[r2SCAN+D3(BJ)] C26H26S2 [P-1], at 2 GPa (remark: doubtful): electron band mass = 2.62 m_e
[DFT (r2SCAN)] orthorhombic Lu5N3O3 [Pmm2] (remark: doubtful): formation energy per atom = -2.5 eV/atom
[DFT (PBEsol)] triclinic TaMo4Se10 (tantalum molybdenum selenide) [P1]: density of states within about 0.4 eV of the Fermi energy = 0.355 states/eV per atom
[PET-OMAD-S (machine-learned potential)] tetragonal Hf2MoPt intermetallic [P4/mmm]: lowest zone-center optical phonon frequency (negative if imaginary) = 85.63 cm^-1
[HSE06+BSE] cubic Sr2ZrTiO6 (strontium zirconium titanium oxide) [Fm-3m]: binding energy E_bind of the lowest momentum-direct exciton = 0.579 eV, refractive index at 589 nm including excitonic effects = 2.280
[GAM] trigonal Ba3TiAl2O9 (barium titanium aluminum oxide) [P-3m1], at the lattice parameters of Sr3TiAl2O9: density of states within about 0.4 eV of the Fermi energy = 0.714 states/eV per atom
[DFT (r2SCAN)] rhombohedral Al3In2AsSb4 [R3m]: elastic Debye temperature θD = 262.9 K
[DD-RSH-CAM] K2NiF4-type calcium orthogermanate: onset of the high-absorption region (α ≥ 10/μm) = 7.764 eV, reflectance (589 nm) = 7.794 %, n at 589 nm = 1.775, imaginary refractive index (589 nm) = 0.000, n at 193 nm = 1.988, imaginary refractive index (193 nm) = 0.000
[GAM] cubic Ca8Co intermetallic [Fm-3m], +1.5% uniaxial strain parallel to [110]: mean atomic volume = 38 Å3/atom
[SG4] tetragonal UWN4 (uranium tungsten nitride) [P4/mmm], +1% biaxial strain parallel to (001): mean atomic volume = 11 Å3/atom
[rev-vdW-DF2] rhombohedral ScSb3Se6 [R-3m], +0.5% biaxial strain parallel to (0001): elastic strain energy = 0.354 meV atom⁻¹, mean in-plane normal stress in the tension-positive convention = 0.459 GPa
[hybrid DFT (HSE06)] tetragonal Ba4PbO5 (barium lead oxide) [I4/m] (remark: doubtful): electron band mass = 0.58 m_e
[DFT (r2SCAN)] orthorhombic PdPt6Ni5 intermetallic [Immm]: mean atomic volume = 14 Å3/atom
[HSE06+D3(BJ)] triclinic nitrogen (N) [P-1], -1.5% uniaxial strain parallel to [010]: calculated band-gap energy = 8.9 eV; vs experimental value: N2 (Pa-3): optical gap = 8.5 eV (film, 6 K, VUV absorption)
[TASK] orthorhombic Zn3CdSe2Te2 [Pmm2]: electron band mass = 0.15 m_e
[HISS] tetragonal CaAgZnSi2 (calcium silver zinc silicide) [I-4m2]: stiffness matrix element C33 = 165.6 GPa, stiffness matrix element C44 = 60.60 GPa, Poisson's ratio (Hill) = 0.228, isotropic aggregate VP = 5.588 km/s, transverse elastic wave velocity in the polycrystal = 3.317 km/s, elastic Debye temperature θD = 413.1 K